First-principles data

We ran r2SCAN+rVV10 on TiMo2NiB3 (Cmcm, no. 63) and found that its highest plasma frequency of any direction is 3.69 eV and its ratio of the highest to the lowest plasma frequency is 1.09.

When ZrBeB4 (Cmmm, no. 65) is calculated with r2SCAN meta-GGA, the density is 4.59 g/cm³, the energy above competing phases is 68 meV/atom, the cohesive energy is 6.23 eV/atom and the states at Fermi level is 0.15 per eV per atom.

When Tl3AsO4 (Imm2) is calculated with HSE06 hybrid DFT, the formation energy is -1.03 eV/atom.

We ran r2SCAN meta-GGA on SrCuSi (P63/mmc) and found that its width of the clear window above the lowest plasmon is 0.00 eV, its width of the hyperbolic range of photon energy is 0.77 eV, its chroma C* is 7, its lightness L* is 85, its redness a* is -4 and its yellowness b* is 6.

We ran PBE, for the best-conducting or the mean polarisation on TiMo2C (I4/mmm, no. 139) (wavelength: 450, thickness: 10) and found that its energy of the lowest plasmon for the best-conducting or the mean polarisation is 21.86 eV.

We ran full matrix elements in PBEsol, on HSE06's bands on Rb2ScInO4 (Pmma, no. 51) and found that its electron mobility from full matrix elements is 100 cm²/(V s).

Measurements on Nb3Bi (Pm-3n) find a superconducting temperature of 4.5 K (A15 (Cr3Si type)). We ran isotropic Eliashberg theory in PBEsol on Nb3Bi (Pm-3n, no. 223) and found that its superconducting temperature by isotropic Eliashberg theory is 0.3 K.

When monoclinic AlNbO4 (C2/m) is calculated with r2SCAN meta-GGA (remark: without LO-TO splitting), the highest zone-center phonon is 934 cm-1.

Experimentally, SnSe (Pnma) has a cohesive energy of 619 kJ/mol (heats of formation). Experimentally, SnSe (orthorhombic, Pnma) has a density of 6.179 g/cm³ (300 K). When tin selenide (I4mm, no. 107) is calculated with r2SCAN+rVV10, the density is 6.07 g/cm³ and the cohesive energy is 3.52 eV/atom.

When Mo3NiB3 (Cmcm) is calculated with r2SCAN+rVV10, from the Fermi surface, the mean plasma frequency is 3.82 eV.

We ran r2SCAN meta-GGA on CdGeO3 ilmenite (R-3) and found that its mean hole mass in r2SCAN is 3.19 mₑ, its density-of-states mass of the electrons is 0.22 mₑ, its electron mass in the lightest direction is 0.22 mₑ, its electron mass in the heaviest direction is 0.23 mₑ, its electrons' distance to the next band at their edge is 4.26 eV and its density-of-states mass of the holes is 12.53 mₑ.

We ran a calculation of the electrons' pair interaction (RPA screening on LDA's bands, with Morel-Anderson retardation) on La2Th (P-3m1, no. 164) and found that its Coulomb repulsion μ* for phonons of 25 meV is 0.14.

When SrZn3Te4 (I-42m, no. 121) is calculated with HSE06 hybrid DFT, the computed band gap is 1.83 eV.

When Nb9Pd (R-3m, no. 166) is calculated with r2SCAN+rVV10, the share of sunlight that a flat surface absorbs is 29 %, the plasmonic quality −ε1/ε2 at 633 nm is 0.55, the reflectance at 633 nm is 69 %, the transmittance of daylight through a film 10 nm thick is 19 %, the contrast of the reflectance between polarisations at 633 nm is 8 points and the mean ε2 of the transitions between bands from 800 to 2500 nm is 78.5.

When ZrBeB (Immm, no. 71) is calculated with r2SCAN meta-GGA, the formation energy is -0.60 eV/atom.

We ran r2SCAN meta-GGA on K2Al2Sb2O7 (P-3m1, no. 164) and found that its hole mass in the heaviest direction is 7.91 mₑ, its holes' distance to the next band at their edge is 0.38 eV, its least vertical distance from the electrons' band to the next, near its edge is 1.35 eV and its holes' least distance to the next band, among the states near their edge is 0.26 eV.

When CsHICl (P4/mbm, no. 127) is calculated with r2SCAN+rVV10, the density is 3.53 g/cm³, the energy above competing phases is 35 meV/atom and the cohesive energy is 2.67 eV/atom.

We ran r2SCAN meta-GGA on Sr2NbN3 (Cmc21, no. 36) and found that its magnetic moment is 0.00 μB/atom.

When La2Ti2O7 (P21) is measured, the volume is 12.65 Å³/atom (diffraction). When monoclinic lanthanum dititanate is calculated with r2SCAN meta-GGA, the volume is 12.7 Å³/atom.

We ran r2SCAN meta-GGA on RbAcMo2O8 (I-4) and found that its density is 5.42 g/cm³ and its cohesive energy is 5.83 eV/atom.

We ran r2SCAN meta-GGA on Os3Sn7 (Im-3m, no. 229) and found that its density is 11.10 g/cm³, its energy above competing phases is 52 meV/atom, its cohesive energy is 4.67 eV/atom and its states at Fermi level is 0.56 per eV per atom.

We ran GGA-PBEsol on HfBeSi (P63/mmc, no. 194) and found that its phonon-limited resistivity at 300 K along the best direction is 12.50 μΩ cm, its ratio of the highest to the lowest resistivity by direction is 1.11, its phonon-limited resistivity at 77 K by Ziman's formula is 1.54 μΩ cm, its rise of the phonon-limited resistivity with temperature at 300 K is 0.42 % per K, its Drude lifetime of the electrons at 300 K is 45.7 fs and its plasma energy in PBEsol is 2.83 eV.

When beryllium silicon nitride (Pmc21, no. 26) is calculated with r2SCAN meta-GGA, the computed band gap is 5.69 eV.

Measurements on NaI (Fm-3m) find a formation enthalpy of -290 kJ/mol, or -1.503 eV/atom (298 K). We ran r2SCAN+rVV10 on sodium iodide (F-43m, no. 216) and found that its formation energy is -1.36 eV/atom.

We ran r2SCAN meta-GGA on Sb2AsF9 (Ama2, no. 40) and found that its magnetic moment is 0.00 μB/atom.

When Tl6TeS2 (P31m, no. 157) is calculated with r2SCAN+rVV10 (remark: without LO-TO splitting), the highest zone-center phonon is 182 cm-1.

When potassium trichloride (Pnnm, no. 58) is calculated with r2SCAN meta-GGA, the density is 2.02 g/cm³, the energy above competing phases is 10 meV/atom and the cohesive energy is 2.38 eV/atom.

When GaTeBr (P3m1, no. 156) is calculated with r2SCAN+rVV10, the magnetic moment is 0.00 μB/atom.

We ran r2SCAN meta-GGA on NaTlMg2F6 (R3, no. 146) and found that its formation energy is -3.25 eV/atom.

We ran GGA-PBEsol on Li2CdGe (F-43m, no. 216) and found that its magnetic moment is 0.00 μB/atom.

When Ba2CaHg2 (I4/mmm, no. 139) is calculated with r2SCAN meta-GGA, the volume is 37.4 Å³/atom.

When BaPt2Al2 (P4/nmm) (wavelength: 633, thickness: 10) is calculated with PBEsol, from the optical spectrum, the plasma energy of the free electrons is 4.70 eV.